Calculated properties

1. 1T-PtSe2, bromine dopant on a selenium site, (0001)-oriented, in-plane biaxial strain of -1.5%, 1 of 18 sites doped: PBE+D3(BJ) D(E) averaged from about 0.4 eV below to about 0.4 eV above EF 0.299 states/eV per atom
2. MoSBr [F-43m, no. 216], (001) slab, slab thickness = 5.0 Å: PBE surface formation energy 0.3 J/m2
3. ordered Sn0.375Si0.625 [R3m, no. 160]: PBE unit-cell parameter a 4.186 angstrom, unit cell dimension c 41.05 angstrom
4. ordered Ge0.125Si0.875 [Cmm2, no. 35], (010) slab, slab thickness 14.2 Å, H-passivated: HSE06@PBE calculated direct band gap 1.335 eV
5. Al2NP [R-3m], (11-20) surface, 9.4 Å film: r2SCAN electron work function 4.6 eV
6. MoSTe [P3m1, no. 156], iodine dopant on a tellurium site (site 4 of 4), 25% I-doped: PBE+D3(BJ) unit-cell parameter a 3.313 angstrom, unit cell dimension c 26.12 angstrom, average distance from the dopant site to its 3 nearest neighbors 2.812 angstrom, relative change in volume per atom 1.144 %
7. indium arsenide InAs, neutral arsenic-site vacancy, cell size N_atoms = 32: HSE06+D3(BJ) (remark: doubtful) net μ_spin per cell 1 Bohr magnetons
8. NiCu2 [Immm], neutral C interstitial, 27-atom cell: LDA (remark: doubtful) D(E) averaged from about 0.4 eV below to about 0.4 eV above EF 0.700 states/eV per atom
9. Pt-Ni-Cu compound PtNiCu2 [C2/m, no. 12], (010) slab, slab thickness = 6.6 Å: PBEsol electron work function 4.8 eV
10. HfSSe [P-3m1], sheet, 3 layers: HSE03 (remark: doubtful) ionization potential 6.1 eV
11. ordered TaAs0.5P0.5 [P-6m2, no. 187], neutral tantalum-site vacancy, pure-element reservoirs, 36-atom supercell: MACE-MPA-0 (machine-learned potential) defect formation enthalpy ΔHf 2.2 eV
12. BaNbMnAs2 [I-4m2]: PET-OMat-S (machine-learned potential) modulus of rigidity (Hill average) 27.58 GPa, Young's modulus E in the Hill approximation 71.01 GPa, C11 80.80 GPa, C12 51.84 GPa, C13 40.22 GPa, C33 76.55 GPa
13. In2SbAs [P-4m2], (100) surface, 11.4 Å film: PBE ionization potential 4.6 eV
14. titanium tantalum silicide TiTaSi4 [F222, no. 22]: PBE unit-cell parameter a 4.813 angstrom, cell length b 8.328 angstrom, unit cell dimension c 8.635 angstrom
15. HfSeTe [P-3m1, no. 164], ultrathin sheet, layer count 1: PBE (remark: doubtful) electron work function 4.8 eV
16. YScSi2O7 [C2], Ga substituting for Si, 1 in 6: PBEsol ΔE_sub 5.7 eV
17. ordered Hf0.5Zr0.5O2 [I4_1/a, no. 88]: MACE-MPA-0 (machine-learned potential) average volume per atom 12 A^3/atom
18. Al4NiAg3 [R-3m]: SevenNet-0 (machine-learned potential) formation energy -0.1 eV/atom
19. ZrNCl [R-3m]: optB88-vdW calculated bandgap energy 1.8 eV [measured: band gap = 2.5 eV]
20. TiSiGe [C2/m], (100) surface, 6.9 Å film: PBEsol average nearest-neighbour interatomic distance 2.552 angstrom, film thickness (nucleus to nucleus) 5.198 angstrom, minimum atomic pair distance r_min 2.468 angstrom
21. ordered Ga0.75Al0.25P [P-4m2, no. 115], neutral aluminum-site vacancy, cell size N_atoms = 32: PBE (remark: doubtful) net μ_spin per cell 0.184 Bohr magnetons, maximum local spin moment 0.019 Bohr magnetons
22. mercury phosphide HgP4 [P2_1/c, no. 14], selenium dopant on a phosphorus site (next to 2 P), 1 in every 24 substituted: PBEsol (remark: doubtful: it relaxed to a cell whose proportions differ from the given one's by over 8%) ΔE_sub 0.6 eV
23. SrLi4Se2I2 [P4/mmm, no. 123]: HSE06@PBE calculated largest energy gap near the Fermi level 3.106 eV, calculated highest occupied to lowest unoccupied eigenvalue gap 3.106 eV
24. ScSbGe2Se5 [P3m1, no. 156]: rVV10 (remark: doubtful) effective mass of electrons 0.55 m0
25. perovskite NiKF3, neutral potassium-site vacancy, pure-element reservoirs, 40-atom supercell: r2SCAN defect formation enthalpy ΔHf 5.4 eV
26. ordered Sn0.5Ge0.5S1.5Se0.5 [C2/m, no. 12]: r2SCAN calculated largest energy gap near the Fermi level 0.372 eV, calculated highest occupied to lowest unoccupied eigenvalue gap 0.372 eV
27. Co-Cu compound Co2Cu [P2/m, no. 10], (001) slab, slab thickness = 12.3 Å: PET-OMat-S (machine-learned potential) surface formation energy 1.7 J/m2
28. ordered In0.8Al0.2P0.2As0.8 [R3m, no. 160], (11-20) slab, slab thickness = 6.4 Å: PET-MAD-S 1.6 (machine-learned potential) surface formation energy 0.7 J/m2
29. tantalum tungsten oxide TaWO4 [Cmmm, no. 65], (100) slab, slab thickness = 3.5 Å: PBE electron work function 5.9 eV
30. Mo3ReS8 [Pmm2], Se substituting for S (site 1 of 4), 1 in 16: PBE+D3(BJ) ΔE_sub 0.4 eV
31. ordered Sn0.5Si0.5O2 [Cc, no. 9]: PBE effective mass of electrons 0.75 m0
32. CdSiAs2 [R3m, no. 160], (11-20) slab, slab thickness = 8.3 Å: PBE ionization potential 4.9 eV